{"formula": "V5GeB2 (001) surface", "sg": "I4/mcm, no. 140", "xc": "r2SCAN+rVV10", "surface energy [J/m²]": 2.96}
{"formula": "Be2GeSiN4", "sg": "I-4", "xc": "DFT-r2SCAN", "electronic permittivity by r2SCAN": 4.59}
{"formula": "LuGaO3", "sg": "P63cm", "xc": "a photodiode's simulation (drift-diffusion, with HSE06's gap and AMSET on r2SCAN's bands)", "photodiode bandwidth [GHz]": 8.64, "bandwidth-efficiency product [GHz]": 8.64, "saturation current density [A/cm²]": 651.7, "quantum efficiency at 193 nm [%]": 100}
{"formula": "MnGa2 (100) surface", "sg": "P4/mmm, no. 123", "xc": "DFT-r2SCAN", "work function [eV]": 4.20}
{"formula": "Sr3Ga3Al", "sg": "Imm2, no. 44", "case": "spin-orbit: if heavy", "xc": "linear response in r2SCAN", "electron-phonon coupling λ": 0.51}
{"formula": "Zn3Al2Te6", "sg": "C2, no. 5", "xc": "r2SCAN+rVV10", "shear modulus [GPa]": 23, "Young's modulus [GPa]": 59}
{"formula": "Ca2FeTaO6 (010) surface", "sg": "P21/m, no. 11", "xc": "DFT-r2SCAN", "surface energy [J/m²]": 1.31}
{"formula": "V3MoO6", "sg": "R3, no. 146", "xc": "r2SCAN+U, for one domain at 0 K", "size of the longitudinal piezoelectric coefficient d along c [pC/N]": 1.4}
{"formula": "YFe2Si2", "sg": "I4/mmm, no. 139", "xc": "r2SCAN+rVV10", "volume [Å³ per atom]": 15.5}
{"formula": "Sc2(CN2)3", "sg": "R-3c, no. 167", "xc": "DFT-r2SCAN", "electronic permittivity by r2SCAN": 4.32}
{"formula": "Na2GeO3", "sg": "Cmc21, no. 36", "xc": "Boltzmann equation in r2SCAN", "share of the lattice thermal conductivity that is tunnelling between modes at 300 K by the Boltzmann equation in r2SCAN [%]": 8.00, "ratio of the best direction's lattice thermal conductivity to the worst's at 300 K by the Boltzmann equation in r2SCAN": 1.43, "lattice thermal conductivity in its worst direction at 300 K by the Boltzmann equation in r2SCAN [W/(m K)]": 4.31, "mean width of the phonons, as a share of their frequency, at 300 K by the Boltzmann equation in r2SCAN [%]": 2.70, "mean lattice thermal conductivity in r2SCAN at 300 K [W/(m K)]": 5}
{"formula": "HfZr2Bi3", "sg": "Cmcm, no. 63", "xc": "DFT-r2SCAN", "volume [Å³ per atom]": 25.1}
{"formula": "Zr3B4", "sg": "Immm", "xc": "DFT-r2SCAN", "volume [Å³ per atom]": 12.1}
{"formula": "In3GaP4", "sg": "P-43m, no. 215", "xc": "DFT-HSE06", "theoretical least direct gap [eV]": 1.64, "measured": "In0.75Ga0.25P (P63mc): band gap = 1.6 eV (nanostructure, 10 K, photoluminescence assigned to band-to-band emission)"}
{"formula": "Ta5Al3C", "sg": "P63/mcm, no. 193", "xc": "r2SCAN, from the Fermi surface", "mean plasma frequency [eV]": 2.89}
{"formula": "Th3Cd2C", "sg": "Cmmm, no. 65", "xc": "DFT-r2SCAN", "density [g/cm³]": 10.11, "energy above competing phases [meV/atom]": 15, "cohesive energy [eV/atom]": 4.88, "states at Fermi level [per eV per atom]": 0.62}